Within r²SCAN+D4, cubic silver phosphate is found to have a theoretical Eg (direct) of 0.72 eV.
cesium bismuth telluride (C2/m) was studied in r²SCANh, where its theoretical Eg (direct) equals 0.96 eV. As measured, it has a band gap of 0.1 eV (approximate value).
Within mTASK, AgAsSe2 (R-3m) (on the r2SCAN structure) is found to have a theoretical Eg (direct) of 1.25 eV. In experiments on AgAsSe2 (rocksalt (B1), Fm-3m), the band gap is 0.9 eV.
Within G0W0@r²SCAN, rocksalt calcium telluride (Fm-3m) (geometry: r2SCAN-rVV10) is found to have a theoretical Eg (direct) of 4.37 eV.
Within HSEsol, LiNb3O8 (P21/c) is found to have a theoretical Eg (direct) of 4.76 eV. Measurements on it find a band gap of 3.89 eV (powder, optical absorption edge).
antifluorite sodium selenide (Fm-3m) was studied in BEEF-vdW, where its theoretical Eg (direct) equals 2.06 eV.
cesium hexafluorohafnate (P-3m1) was studied in SCAN, where its theoretical Eg (direct) equals 8.21 eV.
ZnIn2Te4 (I-4) was studied in rev-vdW-DF2, where its theoretical Eg (direct) equals 0.76 eV. In experiments on it, the smallest direct gap is 1.87 eV (reflectivity).